Calculated properties

At the HSE06@PBE level, GaB2N2Sb (space group No. 8) shows a calculated E_g^dir of 0.500 eV.

According to PBE0, In2PAs (space group No. 115) has a calculated E_g^dir of 1.120 eV.

According to PBE+D3, Sn3GeSe8 (space group No. 10) has a calculated E_g^dir of 0.224 eV.

In experiments on Li3TaO4 (alloy, Fm-3m), the smallest direct gap is 4.95 eV (diffuse reflectance). At the r²SCAN level, Li3TaO4 (lithium orthotantalate) (space group No. 139) shows a calculated E_g^dir of 2.130 eV.

At the GGA-PBE level, Al2PAs (space group No. 156) shows a calculated E_g^dir of 1.764 eV.

At the HSE06@PBE level, the hafnium zirconium sulfide Hf2ZrS6 (space group No. 12) ((001) in-plane biaxial strain of -0.5%) shows a calculated E_g^dir of 1.905 eV.

According to r²SCAN, PbHg2SeTe2 (space group No. 44) has a calculated E_g^dir of 0.692 eV.

At the HSE06@PBE level, the cesium thallium chloride Cs3Tl2Cl5 (space group No. 123) shows a calculated E_g^dir of 4.731 eV.

At the r²SCAN level, the lead zirconium titanium oxide Pb3ZrTi2O9 (space group No. 65) (pressure: 1.5 GPa) shows a calculated E_g^dir of 2.505 eV.

In the lab, unstrained Si3N4 (γ, spinel, Fd-3m) shows a band gap of 5.05 eV (direct). According to HSE06@PBE, beta-silicon nitride (+1.6% uniaxial deformation along [0001], cell otherwise fixed) has a calculated E_g^dir of 5.732 eV.

At the HSE level, T2-MgAl2C2 shows a calculated E_g^dir of 3.949 eV.

According to GW (G0W0@PBE), cubic perovskite calcium zirconate has a calculated E_g^dir of 5.304 eV.